{"compound": "TaVF", "space_group": "Cm", "system": "+2% equibiaxial strain in (001)", "method": "LDA", "density of states N(E) averaged over approximately EF ± 0.2 eV [states/eV per atom]": 0.610, "mean Fermi speed [10⁵ m/s]": 3.391, "E_strained − E_unstrained [meV per atom]": 7.904, "avg. in-plane stress (+ = tension) [GPa]": 4.958}
{"compound": "zinc blende boron phosphide", "method": "HSE06", "computed minimum direct energy gap [eV]": 4.369, "experiment": "BP (F-43m): smallest direct gap = 4.25 eV (film, photo- and electroreflectance)"}
{"compound": "Cu2ScGaO4", "space_group": "P-3m1", "method": "SevenNet-l3i5+D3(BJ) (machine-learned potential)", "volume per atom [Å3/atom]": 12}
{"compound": "Fe3Co2Ni", "space_group": "P4/mmm", "method": "RPBE", "net spin moment [μB per atom]": 2.1}
{"compound": "AuCuSb", "space_group": "P4/nmm", "method": "PBE", "volume per atom [Å3/atom]": 20}
{"compound": "Nb2CoGaS2", "space_group": "Pm", "method": "PET-OMat-S (machine-learned potential)", "remark": "without LO-TO splitting", "highest-frequency Γ mode without LO–TO splitting [cm^-1]": 400}
{"compound": "lithium hexafluorophosphate", "space_group": "R-3", "system": "+2% equibiaxial strain in (0001)", "method": "HSE06@PBE", "computed minimum direct energy gap [eV]": 9.979}
{"compound": "Mg2BVO6", "space_group": "R3", "system": "-3% uniaxial strain along [11-20]", "method": "PBEsol", "mean transverse strain ε_trans [%]": 0.810}
{"compound": "Ga3Al2N5", "space_group": "R3m", "system": "+1.5% equibiaxial strain in (0001)", "method": "PET-OMat-S (machine-learned potential)", "volume per atom [Å3/atom]": 12}
{"compound": "Ga3AlSb2As2", "space_group": "Cm", "method": "PET-MAD-S 1.6 (machine-learned potential)", "remark": "without LO-TO splitting", "highest-frequency Γ mode without LO–TO splitting [cm^-1]": 355}
{"compound": "MnFeNi6", "space_group": "Fm-3m", "method": "PBEsol", "lattice parameter a [angstrom]": 7.001, "mass per unit volume [g/cm^3]": 8.961, "⟨dNN⟩ [angstrom]": 2.475, "shortest Mn–neighbor distance in the first coordination shell [angstrom]": 2.475, "longest center-to-vertex distance in the Mn coordination polyhedron [angstrom]": 2.475}
{"compound": "rhodium ditelluride", "space_group": "Pnnm", "method": "PBEsol", "remark": "without LO-TO splitting", "highest-frequency Γ mode without LO–TO splitting [cm^-1]": 201}
{"compound": "L10 iron palladium", "space_group": "P4/mmm", "method": "LAK", "net spin moment [μB per atom]": 1.7, "experiment": "Fe0.5Pd0.5 (alloy, Fm-3m): saturation moment per atom = 1.604 μB"}
{"compound": "HfZrO4", "space_group": "Pc", "system": "-0.5% uniaxial strain along [100]", "method": "PBE", "volume per atom [Å3/atom]": 12}
{"compound": "Ta3Ga2", "space_group": "P4/mbm", "method": "rSCAN", "density of states N(E) averaged over approximately EF ± 0.2 eV [states/eV per atom]": 0.306}
{"compound": "Ba2SrZr3O9", "space_group": "Pmm2", "method": "rigid-ion Morse (force field)", "remark": "doubtful", "K0 [GPa]": 181}
{"compound": "CsRbAl2BrCl5", "space_group": "Imm2", "method": "PBE+D3", "formation energy per atom [eV atom⁻¹]": -1.7}
{"compound": "MgSO", "space_group": "R3m", "system": "+0.8% equibiaxial strain in (0001)", "method": "PBEsol", "lattice parameter a [angstrom]": 3.584, "lattice parameter c [angstrom]": 11.85, "mass per unit volume [g/cm^3]": 2.735, "⟨dNN⟩ [angstrom]": 1.888, "shortest O–neighbor distance in the first coordination shell [angstrom]": 1.718, "longest center-to-vertex distance in the O coordination polyhedron [angstrom]": 1.718}
{"compound": "LaMn2Li3", "space_group": "P6/mmm", "method": "MACE-MPA-0 (machine-learned potential)", "remark": "not the ground state", "formation energy per atom [eV atom⁻¹]": 0.2}
{"compound": "Sr2HfTiO6", "space_group": "Amm2", "method": "MACE-MPA-0 (machine-learned potential)", "volume per atom [Å3/atom]": 13}
{"compound": "CsPbClI2", "space_group": "Pmmm", "method": "PBE", "volume per atom [Å3/atom]": 46}
{"compound": "CdSnHg2Se4", "space_group": "Pmmm", "method": "PBEsol", "volume per atom [Å3/atom]": 23}
{"compound": "Sn3Si2GeS12", "space_group": "P1", "method": "PBE", "volume per atom [Å3/atom]": 26}
{"compound": "InGa2Al2Sb5", "space_group": "R3m", "system": "-1% equibiaxial strain in (0001)", "method": "PET-MAD-S 1.6 (machine-learned potential)", "volume per atom [Å3/atom]": 30}
{"compound": "Y3Fe6Si2", "space_group": "Im-3m", "method": "PBE", "lattice parameter a [angstrom]": 8.829}
{"compound": "SnSi5C6", "space_group": "P3m1", "system": "+1.2% equibiaxial strain in (0001)", "method": "GFN1-xTB (tight binding)", "computed band gap [eV]": 1.9}
{"compound": "tungsten disulphide", "space_group": "P6_3/mmc", "system": "-1.2% equibiaxial strain in (0001)", "method": "PBE+D3(BJ)", "computed minimum direct energy gap [eV]": 2.010, "experiment": "WS2 (P63/mmc): smallest direct gap = 1.97 eV (roughly, as the A exciton's energy, at an unstated temperature, by spectroscopic ellipsometry, on exfoliated multilayer flakes)"}
{"compound": "In2Ga2AlSb5", "space_group": "Imm2", "system": "(001) in-plane biaxial strain of +3%, no out-of-plane cell relaxation", "method": "PBE", "⟨dNN⟩ [angstrom]": 2.783, "shortest Al–neighbor distance in the first coordination shell [angstrom]": 2.759, "longest center-to-vertex distance in the Al coordination polyhedron [angstrom]": 2.766}
{"compound": "CsO3Cl", "space_group": "Pnma", "system": "+3.6% equibiaxial strain in (001)", "method": "PBEsol", "CBM effective mass [m_0]": 2.08}
{"compound": "Pd5Ge2Si3", "space_group": "C2/m", "method": "PBE", "computed band gap [eV]": 0.0}
{"compound": "In4NPAs2", "space_group": "P1", "method": "PBE", "formation energy per atom [eV atom⁻¹]": 0.0}
{"compound": "W3Mo4", "space_group": "R3m", "system": "-0.75% strain applied along the [0001] axis", "method": "PBEsol", "density of states N(E) averaged over approximately EF ± 0.2 eV [states/eV per atom]": 0.549, "E_strained − E_unstrained [meV per atom]": 0.994, "axial stress under uniaxial loading (tensile positive) [GPa]": -2.384}